How well do first-principles methods describe chantalite (CaAl2SiO4(OH)4)?

Density. Experiment gives 2.8 g/cm³ (chantalite, tetragonal) and 2.97 g/cm³ (chantalite, X-ray density from cell). Calculations give 2.98 g/cm³ with r2SCAN.

Volume. Experiment gives 8.92 Å³/atom (diffraction). Calculations give 8.85 Å³/atom with r2SCAN.